compound & space group & method & result & measured \\
\hline
triclinic CsLiN₂H₄S₂O₆ & P-1, triclinic & DFT (r2SCAN) & number of 3p electrons per sulfur atom in filled states 1.3; sulfur 3p band centre (filled states only, valence band top at zero) -6.21 eV; number of 2p electrons per oxygen atom in filled states 4.9; oxygen 2p band centre (filled states only, valence band top at zero) -2.64 eV & - \\
LaPd2Zn3 & P6/mmm & DFT (r2SCAN) & NN Pd–Zn separation 2.65 Å; NN La–Pd separation 3.12 Å & - \\
Cs2AgScF6 & Fm-3m & DFT (r2SCAN) & number of 2p electrons per fluorine atom in filled states 5.7; fluorine 2p band centre (filled states only, valence band top at zero) -3.27 eV & - \\
Cs2Mg(SeO4)2·6H2O & P21/c & DFT (r2SCAN) & volume 12.4 Å^3/atom & - \\
triclinic K₂B₄O₅(OH)₄·H₂O & P-1, triclinic & DFT (r2SCAN) & stiffness coefficient c24 2.2 GPa; stiffness coefficient c25 -2.3 GPa; stiffness coefficient c26 3.3 GPa; stiffness coefficient c34 0.5 GPa; stiffness coefficient c35 -1.0 GPa; stiffness coefficient c36 -0.9 GPa & - \\
tetragonal La₂MgAg & P4/mmm, tetragonal & DFT (r2SCAN) & G-modulus 16.9 GPa; Young's modulus of elasticity 44.6 GPa; lateral contraction ratio ν 0.32; density 5.76 g/cm^3; K 42.0 GPa; Ranganathan–Ostoja-Starzewski anisotropy index 2.9 & - \\
monoclinic RhIrP₆ & C2/m, monoclinic & DFT (r2SCAN) & zz component of the Rh electric-field-gradient tensor in its principal axis system -3.43 ×10²¹ V/m²; EFG asymmetry parameter η at the Rh site 0.13 & - \\
FrTbTe2 & R-3m & r2SCAN+rVV10 & in-plane electron effective mass m*_ab 0.40 mₑ; electron effective mass along the c axis 0.56 mₑ & - \\
VRhPdAu & P4mm & DFT (r2SCAN) & Drude plasma energy ħΩ_p 5.19 eV; Fermi velocity v_F (rms) 4.79 ×10⁵ m/s; product of resistivity and mean free path 9.24 ×10⁻¹⁶ Ω m²; minimum plasma frequency 2.93 eV; plasma frequency along the direction where it is highest 6.01 eV; ρλ along the most favorable axis 6.99 ×10⁻¹⁶ Ω m² & - \\
Na2MgSe2 & Ibam & r2SCAN+rVV10 & electron effective mass along the c axis 0.23 mₑ; electron effective mass along a 0.24 mₑ; m_e* along b 0.27 mₑ & - \\
monoclinic NaVTe₂ & C2/m, monoclinic & r2SCAN+rVV10 & DOS at E_F with SOC 0.23 per eV per atom & - \\
orthorhombic LiMnVO₄ & Cmcm, orthorhombic & r2SCAN+U & mean Bader basin volume V_Bader of Li 3.2 Å^3; mean Bader basin volume V_Bader of Mn 9.6 Å^3; mean Bader basin volume V_Bader of V 7.5 Å^3; mean Bader basin volume V_Bader of O 14.7 Å^3 & - \\
monoclinic BaSiO₃ & C2/c, monoclinic & DFT (r2SCAN) & G-modulus 33.6 GPa; Young's modulus of elasticity 86.8 GPa; lateral contraction ratio ν 0.29; density 4.14 g/cm^3; K 66.9 GPa; Ranganathan–Ostoja-Starzewski anisotropy index 0.36 & BaSiO3 (monoclinic): density 4.4 g/cm³ \\
orthorhombic La₃Ni₆Zn₅ & Immm, orthorhombic & DFT (r2SCAN) & resistivity–mean free path product along the worst axis 30.9 ×10⁻¹⁶ Ω m² & - \\
orthorhombic LiYb₄AuO₈ & Cmmm, orthorhombic & DFT (r2SCAN) & enthalpy of formation -2.70 eV/atom & - \\
cubic PdCuP & F-43m, cubic & DFT (r2SCAN) & optical dielectric constant (real part, 633 nm) -7.8; imaginary relative permittivity (2nk) at 633 nm 1.6 & - \\
Ba4AsN & P2/m & r2SCAN+rVV10 & number of 2p electrons per nitrogen atom in filled states 4.7; band center ε_2p − E_F of occupied N states -1.84 eV & - \\
tetragonal VPt₂Ag & P4/mmm, tetragonal & DFT (r2SCAN) & volume scaling exponent of the magnetic moment 2.95; K 177 GPa & - \\
tetragonal BaPd₉Ge₂ & I4₁/amd, tetragonal & DFT (r2SCAN) & number of 5p electrons per barium atom in filled states 6.0; band center ε_5p − E_F of occupied Ba states -13.03 eV; number of 4d electrons per palladium atom in filled states 9.4; band center ε_4d − E_F of occupied Pd states -2.72 eV; number of 4s electrons per germanium atom in filled states 1.5; band center ε_4s − E_F of occupied Ge states -9.17 eV & - \\
NiPdF6 & R-3 & r2SCAN+U & N_v at 300 K 6.2e+20 per cm³; VB1–VB2 splitting in the spin channel of the VBM 0.00 eV; splitting between the highest spin-up and highest spin-down valence states 0.02 eV & - \\
orthorhombic Zr₃NiPt₂ZnIn₂ & Amm2, orthorhombic & DFT (r2SCAN) & absorption cross section per unit volume of a small sphere in water from 400 to 700 nm 13 μm²/μm³; absorption cross section per unit volume of a small sphere in water from 700 to 1350 nm 3.9 μm²/μm³ & - \\
monoclinic Sr₂WMoO₆ & P2₁/c, monoclinic & r2SCAN+U & stiffness coefficient c11 264 GPa; stiffness coefficient c12 149 GPa; stiffness coefficient c13 104 GPa; stiffness coefficient c22 259 GPa; stiffness coefficient c23 84.9 GPa; stiffness coefficient c33 343 GPa & - \\
orthorhombic PdTe₂ & Pnnm, orthorhombic & r2SCAN+rVV10 & volume 25.5 Å^3/atom & PdTe2 (P-3m1): volume 23.90 Å³/atom (113 K, diffraction) \\
rhombohedral Sc₄AgAuGa₂ & R-3m, rhombohedral & DFT (r2SCAN) & enthalpy of formation -0.62 eV/atom & - \\